Calculated properties

We ran rev-vdW-DF2 on a two-dimensional crystal of C [#69] (2 layers thick) and found that its ⟨d$_{NN}$⟩ is 1.423 Å, its thickness t measured between outermost atomic centres is 3.352 Å and its mean interlayer distance is 3.352 Å.
We ran DFT-PBE on Ce$_2$S$_2$Te [#164] and found that its lattice parameter a is 4.648 Å and its cell length c is 7.691 Å.
When the (010) surface of Cd2ZnSSe2 [Cm] (4.2 Å film) is calculated with DFT-PBE, the ⟨d$_{NN}$⟩ is 2.402 Å, the film thickness t from the outermost nuclear positions is 2.664 Å and the separation of the closest pair of atoms is 2.292 Å.
When a neutral nitrogen interstitial ($\mathrm{N_{i}}$) in ordered Sc$_{0.25}$Ga$_{0.25}$Al$_{0.5}$N [#6] (32-atom supercell, elemental reference states) is calculated with MACE-MPA-0 (machine-learned potential), the defect formation energy is 2.21 eV.
We ran PET-OMAD-S (machine-learned potential) on the (100) surface of ZnSb2O6 [P42/mnm] (9.4 Å film) and found that its surface energy is 1.16 J/m2.
We ran rVV10 on the (001) surface of AuGa [#62] (9.5 Å thick) (remark: doubtful: it includes the strain energy of another functional's geometry) and found that its surface energy is 0.90 J/m2.
When CdO [#225] is calculated with DFT-PBE, the lattice parameter a is 4.779 Å, the crystallographic density D$_x$ is 7.815 g/cm^3, the ⟨d$_{NN}$⟩ is 2.389 Å and the separation of the closest pair of atoms is 2.389 Å. Measurements on it find a = 4.695 Å (cubic) and a density of 8.15 g/cm³ (293 K, crystalline).
When the (11-20) surface of ordered HgS$_{0.2}$Se$_{0.8}$ [#160] (4.3 Å thick) is calculated with WC, the EA is 4.22 eV.
We ran DFT-PBEsol on the (100) surface of BaScO$_2$I [#63] (12.1 Å thick) and found that its EA is 4.39 eV.
We ran PET-OMAD-S+D3(BJ) (machine-learned potential) on BiSbTe$_3$ [#160] and found that its volume per atom is 30.6 Å³/atom.
We ran DFT-HSE06 on the (010) surface of TaVO$_5$ [#11] (9.4 Å thick) and found that its EA is 4.85 eV.
We ran PBE0+D3(BJ)-ATM on the (11-20) surface of In5P4As [R3m] (8.5 Å film) and found that its calculated VBM–CBM gap is 2.40 eV.
When the (0001) surface of NbCo3 [P63/mmc] (6.2 Å film) is calculated with DFT-PBE, the surface energy is 2.63 J/m2.
When stannite Cu2MnSnS4 [I-42m] is calculated with DFT-PBEsol, the lattice parameter a is 5.418 Å and the cell length c is 10.69 Å. Measurements on it find a = 5.548, c = 10.844 Å (single crystal, 293 K, single-crystal X-ray diffraction).
When NaLiTiCoO$_4$ [#8] is calculated with PET-OMat-S (machine-learned potential) (remark: doubtful: the cell and its end members may not have kept one structure), the ΔH$_{mix}$ relative to NaLiCo$_2$O$_4$ (C2/m) and NaLiTi$_2$O$_4$ (C2/m) is -187.0 meV per atom.
We ran DFT-PBEsol on ordered Ga$_{0.5}$Al$_{0.5}$Bi [#156] (remark: doubtful) and found that its near-Fermi-level density of states (DOS, window half-width ≈ 0.2 eV) is 0.036 states/eV per atom.